First-principles data

Calculations on zirconium monosilicide (ZrSi) in F4̄3m with r²SCAN yield a volume per atom of 28.3 Å3/atom. When ZrSi (Cmcm) is measured, the volume is 17.49 Å³/atom (diffraction).
With HSE06, we obtain for rock-salt tin monophosphide in Fm3̄m a volume per atom of 21.2 Å3/atom.
Calculations on ordered WSe₁.₅Te₀.₅ in P3m1 (-1.5% isotropic strain within the (0001) plane) with LDA yield a volume per atom of 20.2 Å3/atom.
Calculations on AuNiSn in P4/nmm with WC yield an average DOS within approximately ±0.2 eV of the Fermi level of 0.611 states/eV per atom.
With CHGNet 0.3.0 (machine-learned potential), we obtain for Na2GeN2 in I4/mmm (+1.5% biaxial strain in the (100) plane, other dimensions held) a lowest Γ-point phonon frequency excluding acoustic modes (imaginary reported as negative) of -175.8 cm-1.
With PBEsol, we obtain for Lu₃Ag₂Al in P3̄m1 an average DOS within approximately ±0.2 eV of the Fermi level of 0.642 states/eV per atom, a Voigt–Reuss–Hill shear modulus of 30.58 GPa, a Young's modulus (Voigt–Reuss–Hill average) of 81.52 GPa, a stiffness matrix element C11 of 128.4 GPa, a stiffness matrix element C12 of 66.38 GPa and a stiffness matrix element C13 of 48.96 GPa.
With r²SCAN, we obtain for ordered TaAs₀.₂₅P₁.₇₅ in P1 a calculated bandgap energy of 0.00 eV.
Calculations on spinel MgV₂O₄ in Fd3̄m with LDA (VWN) (remark: not the ground state) yield a total magnetic moment per atom of 0.50 μB/atom.
With r2SCAN+rVV10, we obtain for Ge₂Bi₂Te₅ in R3m a volume per atom of 31.7 Å3/atom.
Calculations on BaSrSnGe in Amm2 with LDA yield an E_form of -0.71 eV/atom.
With PBEsol, we obtain for L12 trinickel aluminide (+0.8% isotropic strain within the (001) plane) a volume per atom of 11.0 Å3/atom.
Calculations on SrTiN₂ in R3̄m with LDA yield an average DOS within approximately ±0.2 eV of the Fermi level of 0.061 states/eV per atom.
Calculations on Mo3Rh5 in Amm2 with PBEsol yield a lowest Γ-point phonon frequency excluding acoustic modes (imaginary reported as negative) of 122.9 cm-1, a total EPC strength λ of 0.472 and a 300 K electron mean free path of 4.612 nm.
Calculations on SrZn₂Ge₂ in P3̄m1 with HSE06 yield an average DOS within approximately ±0.2 eV of the Fermi level of 0.352 states/eV per atom.
With r2SCAN+D3(BJ), we obtain for vanadium diselenide (VSe₂) in R3m (under 3 GPa) a volume change of -6.302 %.
With LAK, we obtain for Ta3Rh5 in Cmmm (+1.6% biaxial strain in the (001) plane) an average DOS within approximately ±0.2 eV of the Fermi level of 0.635 states/eV per atom.